Calculated properties

Zr3SSe3Te2 (space group P3m1)
functional: MS-B86bl
electronic DOS in a window of about ±0.2 eV centered on the Fermi energy: 0.218 states/eV per atom

Xe (space group P6_3/mmc), at 2 GPa
functional: GLLB-SC
m_e*: 0.35 m₀

Cu3IrIn8 (space group Pm-3m)
functional: DFT (PBEsol)
remark: doubtful
electronic DOS in a window of about ±0.4 eV centered on the Fermi energy: 0.407 states/eV per atom

La6Sn3O2 (space group I4/mmm), +2.4% biaxial strain in the (001) plane, other dimensions held
functional: DFT (r2SCAN)
mean nearest-neighbour distance: 2.745 Å
d_min(La–first shell): 2.413 Å
longest La–X distance (X = first-shell neighbor): 2.581 Å

Ta3B2 (space group P4/mbm), +1.5% uniaxial strain along [100]
functional: DFT (LDA)
electronic DOS in a window of about ±0.2 eV centered on the Fermi energy: 0.279 states/eV per atom

CrPd (space group P4/mmm)
functional: SOGGA
electronic DOS in a window of about ±0.4 eV centered on the Fermi energy: 1.153 states/eV per atom
largest local magnetic moment (spin contribution): 2.075 Bohr magnetons
MAE per atom (> 0 for easy axis): 0.032 meV per atom
E_MCA/V (easy axis positive): 0.385 MJ/m³
element-resolved orbital moment for the most magnetic element: -0.008 Bohr magnetons

M-type LuTaO4, +1% biaxial strain in the (001) plane
functional: DFT (PBEsol)
mean atomic volume: 12 Å^3/atom
experimental value: unstrained LuTaO4 (P2/c): volume 11.92 Å³/atom (diffraction)

BaZn2As2 (space group P-3m1), +2% biaxial strain in the (0001) plane, other dimensions held
functional: DFT (r2SCAN)
theoretical direct band gap: 0.466 eV

MnPt5Sb (space group P4/mmm), on the lattice of MnCu5Sb
functional: DFT (PBEsol)
magnetization M: 0.6 Bohr magnetons per atom

Mo2V2FeCoGa2 (space group P-4m2)
functional: PET-OMat-S (machine-learned potential)
lowest zone-center optical phonon frequency (negative if imaginary): 90.27 cm-1

LiBi4Nb3O14 (space group C2/c)
functional: DFT (PBEsol)
harmonic average of the effective mass of holes over crystal directions: 1.198 m₀

Ga4BN2As3 (space group R3m)
functional: MS-PBEl
remark: doubtful: it includes the strain energy of another functional's geometry
ΔH_f: 0.3 eV atom⁻¹

Ag2AlGaTe4 (space group Pc)
functional: hybrid DFT (HSE06)
ρ: 5.539 g/cm³
mean nearest-neighbour distance: 2.675 Å
length of lattice vector a: 7.552 Å
lattice constant b: 9.027 Å
c-axis length: 7.554 Å
conventional unit-cell parameter β: 106.7 °

FePbTeO6 (space group P312)
functional: DFT (PBEsol)
electronic DOS in a window of about ±0.4 eV centered on the Fermi energy: 0.346 states/eV per atom
degree of spin polarisation around E_F: -97.88 %
largest local magnetic moment (spin contribution): 1.647 Bohr magnetons

BaAlBO3F2 (space group P6_3/m), at 4 GPa
functional: LMBJ
theoretical direct band gap: 8.960 eV
experimental value: BaAlBO3F2 (P-62c) at ambient pressure: optical gap 7.52 eV (UV absorption edge)

Na3K3Zn2NiO6 (space group P31m)
functional: PBEsol+DMFT
maximum long-time d-shell magnetic moment in the paramagnetic phase: 1.936 Bohr magnetons
largest instantaneous d-shell moment m_inst: 1.979 Bohr magnetons